Simulation summary

[a fit to the RPA's screening (on r2SCAN's bands)] rock-salt CaTe (Fm-3m): inverse range of the screening = 1.18 Å⁻¹
[HSE06 hybrid DFT] delafossite copper(I) aluminate (R-3m): volume = 10.0 Å³/atom; vs expt.: volume 10.04 Å³/atom (diffraction)
[r2SCAN meta-GGA] NdCu3Al2 (Cmmm): volume = 16.3 Å³/atom
[r2SCAN+rVV10] Cu1 K1 Te3 Zr1 (Cmcm): formation energy = -0.95 eV/atom